Computed values

B3LYP predicts that trigonal ordered In0.5Ga0.5As0.5Sb0.5(11-20) surface (P3m1, No. 156) (4.3 Å thick) has a calculated smallest direct gap of 2.476 eV.
PBE+U+D3(BJ) predicts that a (1 0 0)-oriented surface of monoclinic Cu3In2AlO6 (copper indium aluminum oxide) (C2/m, No. 12) (14.1 Å thick) has a calculated smallest direct gap of 0.154 eV.
HSE06@PBE predicts that HfO2 (Pca21) has a calculated smallest direct gap of 6.604 eV. Experiment gives HfO2 (phase not stated) a smallest direct gap of 5.9 eV.
r²SCANh predicts that tetragonal HfSi4C5(1 0 0) surface (I-4, No. 82) (14.1 Å thick) (remark: doubtful: the step to a band edge, which was taken from another method's bands, may not hold here) has a calculated smallest direct gap of 0.710 eV.
HSE06 predicts that monoclinic AuCuO4F2 (C2, No. 5) has a calculated smallest direct gap of 1.875 eV.
HSE03 gives the (110) surface of HfTiO4 (Pmc21) (10.7 Å film) a calculated smallest direct gap of 4.431 eV.
PBEsol gives orthorhombic SnSi2Ge3(0 1 0) surface (Imm2, No. 44) (film thickness: 12.1 Å, termination: H) a calculated smallest direct gap of 0.545 eV.
PBE+D3(BJ) predicts that WZ aluminum arsenide has a calculated smallest direct gap of 1.676 eV. When AlAs (F-43m) is measured, the smallest direct gap is 3.0 eV (300 K).
LDA predicts that a (1 1 0)-oriented surface of orthorhombic SnPtS4 (tin platinum sulfide) (Imma, No. 74) (7.6 Å thick) has a calculated smallest direct gap of 0.495 eV.
HSE06 predicts that a sheet of Ge2SSe (Pmc21) (1 layer) has a calculated smallest direct gap of 2.050 eV. In experiments on bulk Ge2SSe (alloy, Pnma), the smallest direct gap is 1.38 eV (polarised absorption and photoreflectance).
LDA gives titania-B(1 0 0) surface (11.6 Å thick) (remark: doubtful: the cell's symmetry or starting geometry may have kept it from a lower structure) a calculated smallest direct gap of 1.944 eV. Measurements on bulk TiO2 (anatase, I41/amd) find a smallest direct gap of 3.98 eV (experiment quoted from earlier work).
HSE06 gives trigonal ordered Mg0.5Zn0.5O(11-20) surface (P3m1, No. 156) (4.9 Å thick) a calculated smallest direct gap of 3.756 eV. Measurements on Mg0.5Zn0.5O (alloy, P63mc) find a band gap of 4.5 eV (film).
PBEsol gives a (0 1 0)-oriented surface of orthorhombic TiSiO4 (titanium orthosilicate) (Cmmm, No. 65) (9.5 Å thick) a calculated smallest direct gap of 0.580 eV.
PBE0@PBE predicts that the (11-20) surface of InAlN2 (P3m1) (9.8 Å film) has a calculated smallest direct gap of 2.803 eV. In the lab, Al0.5In0.5N (alloy, wurtzite, P63mc) shows an optical gap of 2.56 eV (film, sputtered on sapphire, degenerate n-type 10^20-10^21 cm-3, Burstein-Moss shifted).
PBE gives tetragonal ordered Rb0.5Na0.5Cl0.5I0.5(1 1 0) surface (P4mm, No. 99) (9.7 Å thick) a calculated smallest direct gap of 3.963 eV.
HSE06 gives monoclinic Bi3SbSeTe5(0 1 0) surface (Cm, No. 8) (8.6 Å thick) a calculated smallest direct gap of 0.910 eV.